First-principles data

According to LDA, Hg3Zn4Se7 (I-4m2) has a cell volume per atom of 24.1 Å^3/atom.
According to MS2, Sc2TiAlN (P4/mmm) has a cell volume per atom of 16.0 Å^3/atom.
According to r2SCAN+rVV10, Pb5S3Se2 (R-3m) has a cell volume per atom of 27.3 Å^3/atom.
As measured, NaYS2 (R-3m) has a volume of 22.49 Å³/atom (302 K, diffraction). At the PBEsol level, NaYS2 (R-3m) shows a cell volume per atom of 22.1 Å^3/atom.
Measurements on unstrained CaAg2 (Imma) find a volume of 23.05 Å³/atom (diffraction). At the r2SCAN+D3(BJ)-ATM level, CaAg2 (Imma) (+3% biaxial strain in the (010) plane) shows a cell volume per atom of 23.4 Å^3/atom.
At the N12 level, CdHgSeTe (Pm) (ε_[001] = -1.6%, uniaxial) shows a cell volume per atom of 31.8 Å^3/atom.
According to PBEsol, Sc2BiO2 (I4/mmm) has a cell volume per atom of 16.7 Å^3/atom.
At the optB88-vdW level, AuPd2Zn (I4/mmm) shows a cell volume per atom of 15.7 Å^3/atom.
According to PBEsol, CdSiCl6 (R-3) has a cell volume per atom of 21.8 Å^3/atom.
At the SevenNet-0 (machine-learned potential) level, BaVNiP2 (I-4m2) (+0.8% equibiaxial strain in (110)) shows a cell volume per atom of 19.5 Å^3/atom.
In experiments on TiS2 (C2/m) at ambient pressure, the volume is 39.12 Å³/atom (diffraction). At the GFN1-xTB (tight binding) level, TiS2 (P42/mnm) (at 6 GPa) shows a cell volume per atom of 17.1 Å^3/atom.
According to r2SCAN, Mo2WTiSi4 (Pmm2) has a cell volume per atom of 14.8 Å^3/atom.
According to HSE06, WZrC2 (P-6) has a cell volume per atom of 12.0 Å^3/atom.
According to PET-OMat-S (machine-learned potential), MgPb2SnS4 (P2/m) (ε_[100] = +2.4%, uniaxial) has a cell volume per atom of 24.5 Å^3/atom.
According to PBEsol, ordered Mg0.5Zn0.5O (P63mc) has a cell volume per atom of 11.9 Å^3/atom.
According to r2SCAN+D3(BJ), ZrTi2Te6 (P-31m) has a cell volume per atom of 28.3 Å^3/atom.
At the LDA level, SrIr2In2 (I4/mmm) shows a cell volume per atom of 21.7 Å^3/atom.
According to r2SCAN+rVV10, Ru2O2IBr3 (P1) has a cell volume per atom of 21.5 Å^3/atom.
When GeTe (Fm-3m) is measured, the volume is 26.81 Å³/atom (diffraction). According to rVV10, GeTe (Pmn21) has a cell volume per atom of 29.3 Å^3/atom.
According to revTPSS, CaRu2Sb2 (I4/mmm) has a cell volume per atom of 21.3 Å^3/atom.
According to r2SCAN, BaCoF6 (R-3m) has a cell volume per atom of 14.0 Å^3/atom.
According to PBEsol, MgCdZnS3 (Imm2) has a cell volume per atom of 22.1 Å^3/atom.
At the HSE06 level, Ni2PtCo (P4/mmm) (remark: doubtful: the cell isn't fully relaxed) shows a cell volume per atom of 12.7 Å^3/atom.
According to GFN1-xTB (tight binding), InGaN2 (P3m1) (at 1.5 GPa) has a cell volume per atom of 14.7 Å^3/atom.
At the PET-OMat-S (machine-learned potential) level, Al3P2As (C222) (at 1.5 GPa) shows a cell volume per atom of 21.3 Å^3/atom.
At the r2SCAN0 level, Ag4Sn2Se3STe2 (P1) shows a cell volume per atom of 29.0 Å^3/atom.
At the PBEsol level, Co4HfTaSi4 (Cmmm) shows a cell volume per atom of 12.7 Å^3/atom.
At the r2SCAN level, Ca2LaNbO6 (R-3) shows a cell volume per atom of 14.5 Å^3/atom.
At the r2SCAN+SOC level, PbSiGe6 (I-4) shows a cell volume per atom of 24.3 Å^3/atom.
Measurements on unstrained SiO2 (C2/c) find a volume of 11.45 Å³/atom (diffraction). At the r2SCAN level, coesite (SiO2) (C2/c) (+1% biaxial strain in the (010) plane) shows a cell volume per atom of 11.6 Å^3/atom.
At the PET-OMat-S (machine-learned potential) level, BaCd2 (P6/mmm) (remark: doubtful: it relaxed to a cell whose proportions differ from the given one's by over 8%) shows a cell volume per atom of 34.6 Å^3/atom.
At the AM05 level, ZrTaTi2Si4 (Pm) shows a cell volume per atom of 15.3 Å^3/atom.